Calculated properties

Formula; Space group; Case; experiment; Functional; Remark; Result
Li2TaNbS6; P4/m; -; -; SevenNet-l3i5 (machine-learned potential); -; single-crystal elastic constant C44 15.57 GPa
B2NAs; P3m1; -; -; DFT (PBEsol); -; single-crystal elastic constant C44 117.9 GPa
Zn2SnGeO6; R3; -; -; rigid-ion Morse (force field); -; "single-crystal elastic constant C44 105.7 GPa; isotropic Poisson ratio (VRH) 0.279; polycrystalline P-wave velocity 7.227 km s⁻¹; speed of sound (shear waves, polycrystal) 4.002 km s⁻¹; elastic-constant Debye temperature TD 611.7 K"
Ag3SCl; R3; -; -; PET-MAD-S 1.6 (machine-learned potential); -; "single-crystal elastic constant C44 8.22 GPa; isotropic Poisson ratio (VRH) 0.409; polycrystalline P-wave velocity 2.953 km s⁻¹; speed of sound (shear waves, polycrystal) 1.157 km s⁻¹; elastic-constant Debye temperature TD 139.6 K"
InGaAlAs3; P3m1; on the lattice of InGaAlSb3; -; DFT (PBEsol); doubtful; "single-crystal elastic constant C44 23.42 GPa; isotropic Poisson ratio (VRH) 0.031; polycrystalline P-wave velocity 3.563 km s⁻¹; speed of sound (shear waves, polycrystal) 2.478 km s⁻¹; elastic-constant Debye temperature TD 255.8 K"
CdMg4S5; R3m; -; -; PET-MAD-S 1.6 (machine-learned potential); -; single-crystal elastic constant C44 17.05 GPa
WS3; P4/nmm; -; -; PET-OMAD-S (machine-learned potential); doubtful: it relaxed to a cell whose proportions differ from the given one's by over 8%; "single-crystal elastic constant C44 0.39 GPa; isotropic Poisson ratio (VRH) 0.289"
BaPd5; P6/mmm; -; -; MACE-MPA-0 (machine-learned potential); -; "single-crystal elastic constant C44 47.78 GPa; isotropic Poisson ratio (VRH) 0.302; polycrystalline P-wave velocity 3.867 km s⁻¹; speed of sound (shear waves, polycrystal) 2.061 km s⁻¹; elastic-constant Debye temperature TD 251.8 K"
BaSrNb2O6; P4/mmm; -; -; SevenNet-l3i5 (machine-learned potential); -; "single-crystal elastic constant C44 54.06 GPa; isotropic Poisson ratio (VRH) 0.311; polycrystalline P-wave velocity 6.659 km s⁻¹; speed of sound (shear waves, polycrystal) 3.486 km s⁻¹; elastic-constant Debye temperature TD 481.4 K"
Cd2HgZnS4; P3m1; P3m1 order with 30% unlike pairs; -; Stillinger-Weber (force field); -; "single-crystal elastic constant C44 30.47 GPa; largest normal-mode wavenumber at the simulation cell's Brillouin-zone center 441.6 1/cm; E_rel (reference: P3m1 ordering, 40% unlike pairs) -0.230 meV/atom"
LiCoSc2; Fm-3m; -; -; DFT (r2SCAN); -; "single-crystal elastic constant C44 16.31 GPa; isotropic Poisson ratio (VRH) 0.357; polycrystalline P-wave velocity 5.344 km s⁻¹; speed of sound (shear waves, polycrystal) 2.521 km s⁻¹; elastic-constant Debye temperature TD 331.8 K"
WZ GaAs; -; -; GaAs (F-43m): Poisson's ratio 0.244 (isotropic average of measured elastic constants), microindentation hardness 7.5 GPa, longitudinal speed of sound 5.2 km/s (293 K), transverse speed of sound 3.35 km/s (single crystal, 300 K, piezoelectrically active shear mode), Debye temperature 345 K (calorimetric, low-temperature T^3 limit of the heat capacity); GFN1-xTB (tight binding); -; "single-crystal elastic constant C44 24.21 GPa; isotropic Poisson ratio (VRH) 0.273; estimated Vickers hardness (empirical correlation) 4.498 GPa; polycrystalline P-wave velocity 4.372 km s⁻¹; speed of sound (shear waves, polycrystal) 2.444 km s⁻¹; elastic-constant Debye temperature TD 280.5 K"
LiBi6Se8; R-3; -; -; PET-OMAD-S (machine-learned potential); -; "single-crystal elastic constant C44 9.79 GPa; isotropic Poisson ratio (VRH) 0.342; polycrystalline P-wave velocity 2.634 km s⁻¹; speed of sound (shear waves, polycrystal) 1.291 km s⁻¹; elastic-constant Debye temperature TD 144.0 K"
LuFe2Pb2; I4/mmm; -; -; SevenNet-0 (machine-learned potential); doubtful: it relaxed to a cell whose proportions differ from the given one's by over 8%; single-crystal elastic constant C44 40.83 GPa
In2GaAlSb4; P3m1; -; -; DFT (PBE); -; single-crystal elastic constant C44 18.80 GPa
CaAl2S4; Fd-3m; -; -; DFT (PBEsol); -; "single-crystal elastic constant C44 31.89 GPa; isotropic Poisson ratio (VRH) 0.408"